formula, symmetry, measured, functional, remark, result
Na2BSO4F3, P-1, -, r²SCAN+rVV10, -, mean atomic volume 11 Å³/atom
Zr₃TiO₈, I-42m, -, DFT-r2SCAN, without LO-TO splitting, highest optical phonon frequency at Γ 747 1/cm
Zr4BN3, I4/mmm, -, r²SCAN+rVV10, -, net spin moment 0.0 μB per atom
FeCo₅, P-62m, -, DFT-r2SCAN, -, ρ_calc 8.93 g/cc; signed distance to the hull of all other phases (positive above) 131 meV/atom; cohesive energy E_c 4.66 eV per atom; density of states at the Fermi energy 1.13 per eV per atom
(110)-oriented A15 V₃Ge surface, -, -, DFT-r2SCAN, -, surface energy σ 2.4 J/m²
Mg₃NiO₄, Pm-3m, -, "HSE06, on the structure from r²SCAN+U", -, high-frequency dielectric constant ε_∞ 3.54
CaHf₄N₅, R-3m, -, DFT-r2SCAN, -, net spin moment 0.0 μB per atom
BiTaO₄, Pbcn, "BiTaO4 (P-1): band gap 3.06 eV (powder, UV-vis diffuse reflectance)", DFT-r2SCAN, -, calculated E_g (direct) 3.47 eV
(001)-oriented Rh2O3(II)-type Ga₂O₃ surface, -, -, DFT-r2SCAN, -, surface energy σ 1.4 J/m²
Mo2O5, Pmmn, -, r²SCAN+U, -, largest local moment 0.40 Bohr magnetons; saturation magnetization 0.00 T; FM stabilisation energy against the most favourable competing order -121 meV per magnetic atom
LaPd5Sn3, Cmcm, -, DFT-r2SCAN, -, ρ_calc 9.05 g/cc; signed distance to the hull of all other phases (positive above) 84 meV/atom; cohesive energy E_c 4.44 eV per atom; density of states at the Fermi energy 0.45 per eV per atom
PbCuAsO₄, P-1, -, DFT-r2SCAN, -, mean atomic volume 15 Å³/atom
Mo₃Zn₂N, P4₁32, -, revTPSS, -, ρ_calc 9.35 g/cc; density of states at the Fermi energy 0.54 per eV per atom
Cu₃FeS₄, P3m1, -, DFT-r2SCAN, -, net spin moment 0.0 μB per atom
Mg₂₈HgCd₂ZnO₃₂, I4/mmm, -, r²SCANh, -, calculated band gap 3.8 eV
LaAu₆Ga₄, P-6m2, -, DFT-r2SCAN, -, shear modulus G 29 GPa; Young's modulus of elasticity 79 GPa